Computed values

N2Te3O2 (space group C2/c) by HSE06+D3(BJ) → computed band-gap energy 0.00 eV
ordered Lu2CS0.5Se0.5 (space group P-6m2, hexagonal) by PBEsol → volume 17.5 Å³ per atom
ordered SrAuGe0.5Si0.5 (space group P4mm, tetragonal) by r²SCAN → E_f -0.52 eV/atom
SrAgAsO4 (space group Cmcm, orthorhombic) by r²SCAN (remark: without LO-TO splitting) → highest phonon wavenumber at q = 0 (without LO–TO splitting) 835 cm^-1
YAgO2 (space group P63/mmc, hexagonal), 8 GPa by HSE06 → computed band-gap energy 4.01 eV
Pd2AuAl (space group P4/mmm, tetragonal) by HSE06 → computed band-gap energy 0.00 eV
Mg2Zn5S7 (space group R3m, rhombohedral) by r²SCAN (remark: without LO-TO splitting) → highest phonon wavenumber at q = 0 (without LO–TO splitting) 412 cm^-1
YAlSn (space group P-6m2, hexagonal) by r²SCAN → volume 23.8 Å³ per atom
B2 CoGa (space group Pm-3m, cubic), (111) in-plane biaxial strain of +3% by HSE06 → computed band-gap energy 0.00 eV
MgTe (space group P42/mnm), at 4 GPa by B1WC → computed band-gap energy 1.26 eV [lab value: MgTe (zincblende, F-43m) at ambient pressure: band gap = 3.4 eV (direct, low temperature)]
ottemannite (Sn2S3) (space group Pnma, orthorhombic), +1.5% uniaxial deformation along [010] by r²SCAN → volume 24.9 Å³ per atom [lab value: unstrained Sn2S3 (Pnma): volume = 23.34 Å³/atom (diffraction)]
In5AlAs6 (space group P3m1, trigonal), -2.25% uniaxial deformation along [1-100] by N12 (remark: without LO-TO splitting) → highest phonon wavenumber at q = 0 (without LO–TO splitting) 365 cm^-1
MgZnHgO3 (space group P2/m), -2% uniaxial strain along [001] by PBEsol (remark: without LO-TO splitting) → highest phonon wavenumber at q = 0 (without LO–TO splitting) 679 cm^-1
SrLa2Hg3 (space group P4/mmm, tetragonal) by HSEsol → lowest q = 0 optical phonon frequency ν_opt (minus sign if imaginary) 42.35 cm^-1
ZnIn2SnO6 (space group R3, rhombohedral) by r²SCAN → average electron effective mass 0.20 m₀
Ga5N2P3 (space group R3m, rhombohedral) by PET-MAD-S 1.6 (machine-learned potential) → bulk modulus K 108 GPa
thortveitite-type Sc2Ge2O7, (100) in-plane biaxial strain of -3% by rigid-ion Morse (force field) → volume 12.2 Å³ per atom
BaPd2Sn2 (space group C2/m, monoclinic), +2.4% uniaxial deformation along [100] by r²SCAN → N(E) within ~0.2 eV of EF 0.511 states/eV per atom, E(ε) − E(0) 1.949 meV/atom, tension-positive uniaxial stress 1.094 GPa
Ga4Al3P3Sb4 (space group R3m, rhombohedral) by SOGGA11 → volume 25.2 Å³ per atom
Zr2AuCu (space group Cmmm, orthorhombic) by LDA (remark: doubtful: it includes the strain energy of another functional's geometry) → E_f -0.29 eV/atom
Sc2SeO (space group R-3m) by SevenNet-l3i5 (machine-learned potential) → volume 15.3 Å³ per atom
wurtzite ZnSe, +0.5% uniaxial deformation along [11-20] by PET-OMat-S (machine-learned potential) → volume 23.7 Å³ per atom [lab value: unstrained ZnSe (P63mc): volume = 22.39 Å³/atom (diffraction)]
Ti2Co2NiAl (space group P2/m, monoclinic) by HSE06 → N(E) within ~0.4 eV of EF 0.315 states/eV per atom
YZnSn2 (space group P4/nmm, tetragonal), (001) in-plane biaxial strain of -1% by PBEsol → N(E) within ~0.2 eV of EF 0.407 states/eV per atom, E(ε) − E(0) 1.747 meV/atom, mean in-plane stress (negative in compression) -1.331 GPa
Cu3VO3Te (space group R3m, rhombohedral) by PET-OMAD-S (machine-learned potential) (remark: without LO-TO splitting) → highest phonon wavenumber at q = 0 (without LO–TO splitting) 703 cm^-1
rhombohedral Sb2Te3 (space group R-3m), -1.6% uniaxial strain along [1-100] by r²SCAN+rVV10 → volume 32.8 Å³ per atom [lab value: unstrained Sb2Te3 (R-3m): volume = 31.97 Å³/atom (302 K, diffraction)]
BaSrCdTeO6 (space group Cm) by HSE06 (remark: doubtful) → orientationally averaged effective hole mass (harmonic average) 2.002 m₀
Na2GeBr2Cl2 (space group Cmmm) by TM → E_f -1.40 eV/atom
MgGeAs2 (space group I-42d) by LDA → computed band-gap energy 0.79 eV
BaRaCaSeO6 (space group F-43m, cubic) by DD-RSH-CAM → computed band-gap energy 5.76 eV
WAl4 (space group I4/m, tetragonal) by LDA (VWN) → N(E) within ~0.2 eV of EF 0.517 states/eV per atom
ScAgCuIn (space group F-43m, cubic), (001) in-plane biaxial strain of -2% by r²SCAN → volume 17.5 Å³ per atom